DFT results

Measurements on unstrained ScFeO3 (R3c) find an ordered moment of 3.71 μB (for Fe, 5 K, neutron powder diffraction). According to WC, rhombohedral ScFeO$_{3}$ in R$\bar{3}$ (lattice fixed to that of GaFeO$_{3}$) has a maximum atom-resolved spin moment of 3.809 μ_B.
According to vdW-DF-cx, orthorhombic In$_{2}$AlGaAs$_{3}$Sb in Amm2 (ordered Amm2 structure with 100% unlike-atom pairs) (remark: doubtful: it includes the strain energy of another functional's geometry) has a ΔH$_{f}$ of -0.22 eV/atom.